Computed values

NbWSSe3 [P3m1], +0.8% biaxial strain in the (0001) plane / BEEF-vdW / volume: 22.6 Å³/atom
InNi₂Au [I4̄m2, no. 119] / DFT-HSE06 / volume: 14.5 Å³/atom
Au₈WHf [Cmmm, no. 65] / DFT-r2SCAN / volume: 17.6 Å³/atom
CuCo [Amm2, no. 38] / DFT-PBEsol / volume: 10.9 Å³/atom
Cu₈PtNi [P4/m, no. 83] / GAM / volume: 12.7 Å³/atom
MoWNb₂ [C2/m, no. 12] / DFT-PBEsol / volume: 16.4 Å³/atom
SrLa2Te2F4 [I4/mmm] / DFT-HSE06 / volume: 21.1 Å³/atom
InAuS₂ [R3̄m, no. 166] / DFT-PBEsol / volume: 23.4 Å³/atom
In₅As₄Sb [R3m, no. 160], at a pressure of 1 GPa / PET-OMAD-S (machine-learned potential) / volume: 28.9 Å³/atom
Zn₂MgAs₂ [P3̄m1, no. 164] / PBEsol+D3(BJ) / volume: 18.0 Å³/atom
InCu₂Pt [I4̄m2, no. 119] / mBEEF / volume: 14.4 Å³/atom
SiP [C2/m], -1.5% uniaxial strain along [010] / r2SCAN+D3(BJ) / volume: 20.3 Å³/atom; vs measured: unstrained SiP (Cmc21): volume = 20.64 Å³/atom (293 K, diffraction)
TaNb3Au2 [Amm2] / vdW-DF-cx / volume: 17.3 Å³/atom
BaAl2O4 [Ama2] / MACE-MPA-0 (machine-learned potential) / volume: 15.5 Å³/atom; vs measured: BaAl2O4 (P6322): volume = 14.88 Å³/atom (diffraction)
AlGa₂N₃ [I4̄m2, no. 119], uniaxial strain ∥ [110]: +1.6% / PET-OMAD-S (machine-learned potential) / volume: 11.1 Å³/atom
In₂Ir₂YMg [P3̄m1, no. 164] / DFT-HSE06 / volume: 19.7 Å³/atom